Simulation summary

compound	symmetry	case	method	remark	result	experiment
BaPdF$_4$	I4/mcm	-0.75% biaxial strain in the (110) plane	PBE	-	unit-cell parameter a 6.281 Å; lattice constant c 10.93 Å; ρ$_{calc}$ 4.925 g/cm3; mean NN distance 2.115 Å; smallest first-neighbour distance of palladium 1.997 Å; maximum first-shell Pd–neighbour separation r$_{max}$ 1.999 Å	unstrained BaPdF4 (KBrF4 type, I4/mcm): a = 6.12, c = 10.981 Å, density = 5.16 g/cm³ (X-ray)
MoC	P6$_3$/mmc	-	PBE	-	E$_{form}$ 0.0 eV per atom	MoC (phase not stated): formation enthalpy = -28.5 kJ/mol (298.15 K)
WMoO$_6$	P2$_1$	-3% biaxial strain in the (001) plane, other dimensions held	PET-MAD-S 1.6 (machine-learned potential)	-	strain energy E$_s$ 14.38 meV per atom; average in-plane normal stress (+ tensile, − compressive) -6.287 GPa	-
ScGa$_2$AlO$_6$	R3	-1.5% biaxial strain in the (0001) plane	PBEsol	-	out-of-plane strain ε$_⊥$ for the (0001) orientation 1.196 %	-
Ge3Si	P3m1	+2.4% biaxial strain in the (0001) plane, other dimensions held	MACE-MPA-0 (machine-learned potential)	-	frequency of the lowest Γ-point optical mode (negative values denote imaginary frequencies) 61.96 cm⁻¹	-
GaAlAs2	R3m	-	PBEsol	-	atomic volume 23 Å³ per atom	-
YPbPS	P4/mmm	-	MACE-MPA-0 (machine-learned potential)	-	frequency of the lowest Γ-point optical mode (negative values denote imaginary frequencies) 60.42 cm⁻¹	-
B5NP4	Cm	-2% uniaxial strain along [010]	PBEsol	-	unit-cell parameter a 10.21 Å; lattice constant b 3.024 Å; lattice constant c 7.558 Å; ρ$_{calc}$ 3.134 g/cm3; mean NN distance 1.801 Å; smallest first-neighbour distance of phosphorus 1.899 Å	-
Fe$_4$Pd	Fmmm	on the lattice of Fe4Ni	PBEsol	-	magnetization M 1.8 μB per atom	-
MgGeSi2P4	I-4	-	PBE	-	atomic volume 21 Å³ per atom	-
SnSi$_2$O$_6$	C2	-	r²SCAN	-	atomic volume 14 Å³ per atom	-
SrCaAl$_2$O$_6$	P4/mmm	on the lattice of SrCaFe2O6	PBEsol	-	near-Fermi-level density of states (DOS, window half-width ≈ 0.2 eV) 0.627 states/eV per atom	-
BaMgS$_2$	R$\bar{3}$m	-	MACE-MPA-0 (machine-learned potential)	without LO-TO splitting	maximum zone-center phonon frequency (no LO-TO splitting) 258 cm⁻¹	-
CaH4ZnO4	-	sheet, -1% biaxial strain in its plane	PBE	-	vertical distance between the top and bottom atoms 4.158 Å; smallest first-neighbour distance of hydrogen 0.967 Å; maximum first-shell H–neighbour separation r$_{max}$ 0.969 Å	-
TaSiC$_2$	P3m1	+2.4% biaxial strain in the (0001) plane, other dimensions held	PET-OMat-S (machine-learned potential)	-	strain energy E$_s$ 17.72 meV per atom; average in-plane normal stress (+ tensile, − compressive) 9.217 GPa	-
L12 VRh$_3$	-	-	PW91	-	atomic volume 14 Å³ per atom	volume = 13.66 Å³/atom (diffraction)
YSnSbS$_4$	-	two-dimensional (2D) nanosheet, on the lattice of ScSnSbS4	WC	doubtful	ionization potential 5.4 eV	-
Cd3MgZn2O6	P31m	-1% uniaxial strain along [11-20]	MACE-MPA-0 (machine-learned potential)	-	frequency of the lowest Γ-point optical mode (negative values denote imaginary frequencies) 70.15 cm⁻¹	-
GeSi7	R3m	-0.75% biaxial strain in the (0001) plane	Tersoff (force field)	-	strain energy E$_s$ 1.527 meV per atom; average in-plane normal stress (+ tensile, − compressive) -1.614 GPa	-
SnGeSe$_2$	-	two-dimensional (2D) nanosheet, +1% biaxial strain in its plane	PBEsol+SOC	-	hole effective mass m$_h$* harmonically averaged over directions 0.170 m_0	-
PbSi$_4$Ge$_5$	I$\bar{4}$m2	-	PBEsol	doubtful: it includes the strain energy of another functional's geometry	E$_{form}$ 0.1 eV per atom	-
high quartz (SiO$_2$)	-	-	r²SCAN	doubtful: it includes the strain energy of another functional's geometry	E$_{form}$ -3.0 eV per atom	SiO2 (P3121): formation enthalpy = -910.9 kJ/mol, or -3.147 eV/atom (298 K, Kubaschewski thermochemical tables)
InTaO4	Cmmm	-	r²SCAN	-	E$_{form}$ -2.6 eV per atom	-
NaNbO$_3$	P4mm	-	SevenNet-0 (machine-learned potential)	-	E$_{form}$ -2.4 eV per atom	NaNbO3 (Pbcm): formation enthalpy = -1315.9 kJ/mol (298 K)